[DFT (PBE)] SnTiS2Se2, two-dimensional (2D) nanosheet: calculated energy band gap = 0.00 eV
[r2SCAN meta-GGA] trigonal Ba3PbTa2O9 in P-3m1: hole effective mass (harmonic mean over directions) = 0.545 m_e
[DFT (PBE)] hexagonal TaP in P-62m: electronic density of states near the Fermi level (within about 0.2 eV) = 0.341 states/eV per atom
[DFT-LDA] cubic Li2AgPd in Fm-3m (remark: doubtful): mean Fermi velocity ⟨vF⟩ = 9.317 10⁵ m/s
[LAK] hexagonal Ta2V3Si in P6_3/mmc, +4.5% (0001) biaxial strain: electronic density of states near the Fermi level (within about 0.4 eV) = 0.883 states/eV per atom
[optB86b-vdW] monoclinic Hf7ZrC8 in C2/m, at a pressure of 5 GPa: electronic density of states near the Fermi level (within about 0.4 eV) = 0.142 states/eV per atom
[r²SCAN+rVV10] Hf2N2IBr, two-dimensional (2D) nanosheet (remark: doubtful): electron affinity = 4.33 eV
[DFT (PBEsol)] Sr2LaTaO6 in R-3: formation enthalpy = -3.19 eV/atom
[DFT-LDA] rhombohedral AlInO3 in R3c, ε_[11-20] = -1.5%, uniaxial: avg. transverse strain εT = 0.482 %
[HSE06 hybrid DFT] CdI2, sheet: E_vac − E_VBM = 7.14 eV
[DFT (PBEsol)] rhombohedral IrCo in R-3m, -1.6% (11-20) biaxial strain: unit-cell parameter a = 2.610 Å, cell parameter along the c axis = 12.22 Å, volumetric mass density = 17.14 g/cm3, mean nearest-neighbour (NN) spacing = 2.527 Å, shortest Co–neighbor distance in the first coordination shell = 2.527 Å, longest Co bond length in the first coordination shell = 2.660 Å
[PBE0] trigonal MgZn5S6 in P3m1: calculated lowest direct band-gap energy E_dir = 4.024 eV
[HSE06@PBE] SiGe in P3m1: calculated energy band gap = 1.06 eV [experiment: Si0.5Ge0.5 (alloy, amorphous): optical gap = 1.45 eV (film, hydrogenated a-Si,Ge:H, about 50 at.% Ge, glow discharge, Tauc plot)]
[PET-OMat-S (machine-learned potential)] NiCu2AuSn2 in I4mm: Hill shear modulus = 33.52 GPa, Young's modulus (Voigt–Reuss–Hill average) = 90.52 GPa, C11 = 128.3 GPa, C12 = 79.50 GPa, C13 = 90.96 GPa, C33 = 126.9 GPa
[HSEsol] cubic CaMgFeH6 in F-43m, +1.5% (110) biaxial strain, out-of-plane dimension fixed: calculated lowest direct band-gap energy E_dir = 3.878 eV
[SevenNet-l3i5 (machine-learned potential)] orthorhombic NiCoB2 in Pmn2_1: V/N = 7.9 A^3/atom
[DFT (PBEsol)] monoclinic AgCuIn2Se4 in C2: calculated energy band gap = 0.00 eV [experiment: AgCuIn2Se4 (alloy, I-42d): band gap = 1.09 eV (film, 300 K, optical transmission)]
[SCAN] LaTaO4 in Cmmm: CBM effective mass = 0.79 m_e
[rev-vdW-DF2] tetragonal Bi2OSCl2 in P-4m2: hole effective mass (harmonic mean over directions) = 0.744 m_e
[MACE-MPA-0 (machine-learned potential)] orthorhombic K3SbS4 in Cmc2_1, +1% (001) biaxial strain: V/N = 31.8 A^3/atom [experiment: unstrained K3SbS4 (Cmc21): volume = 29.12 Å³/atom (diffraction)]
[DFT (PBE)] AlN, ε_[11-20] = +3%, uniaxial: calculated energy band gap = 3.97 eV [experiment: unstrained AlN (2H, P63mc): band gap = 6.2 eV (direct)]
[EAM (force field)] CoPt in Pm-3m (remark: doubtful: the cell is unstable against strain in DFT): incompressibility = 233 GPa
[rigid-ion Morse (force field)] orthorhombic TiSnSi2O8 in Pmmn: ω_max(Γ) of the simulation cell = 998.9 cm⁻¹, energy difference ΔE with respect to the Immm ordered configuration = 16.12 meV per atom
[GLLB-SC] W2Se3Te in P3m1, -3% uniaxial strain along [11-20]: calculated energy band gap = 1.29 eV
[DFT (PBEsol)] monoclinic Hf2CN in C2/m: V/N = 11.8 A^3/atom
[rev-vdW-DF2] rock-salt MnS, +2.4% (001) biaxial strain, out-of-plane dimension fixed (remark: not the ground state): electronic density of states near the Fermi level (within about 0.2 eV) = 0.577 states/eV per atom, mean Fermi velocity ⟨vF⟩ = 5.237 10⁵ m/s, spin polarization near the Fermi level = -11.35 %, maximum atom-resolved spin moment = 4.022 μ_B, strain energy Es = 9.400 meV per atom, average of the two in-plane principal stresses (tension taken as positive) = 3.692 GPa [experiment: unstrained MnS (α, Fm-3m): ordered moment = 5 μB (for Mn, low temperature, neutron diffraction)]
[DFT (PBE)] tetragonal Ca2TiFeO6 in P4/mmm: net magnetization = 0.27 μB per atom
[PET-OMat-S (machine-learned potential)] cubic LiPd2Sn in Fm-3m: incompressibility = 106 GPa
[DFT (PBEsol)] Mo2S3Se, two-dimensional (2D) nanosheet, biaxial strain ε∥ = -1% (remark: doubtful): electron affinity = 3.76 eV
[DFT (PBE)] PbGeCSe in P3m1, on the lattice of PbSnCSe: calculated energy band gap = 0.00 eV
[SCAN] beta-SiC, ε_[001] = -0.5%, uniaxial: hole effective mass (harmonic mean over directions) = 0.476 m_e, strain energy Es = 0.310 meV per atom, uniaxial stress (+ tensile, − compressive) = -1.749 GPa [experiment: unstrained SiC (3C, F-43m): hole mass = 0.45 m_e]
[DFT (PBEsol)] tetragonal SrTiO3 in P4mm: V/N = 11.9 A^3/atom [experiment: SrTiO3 (Pm-3m): volume = 11.91 Å³/atom (diffraction)]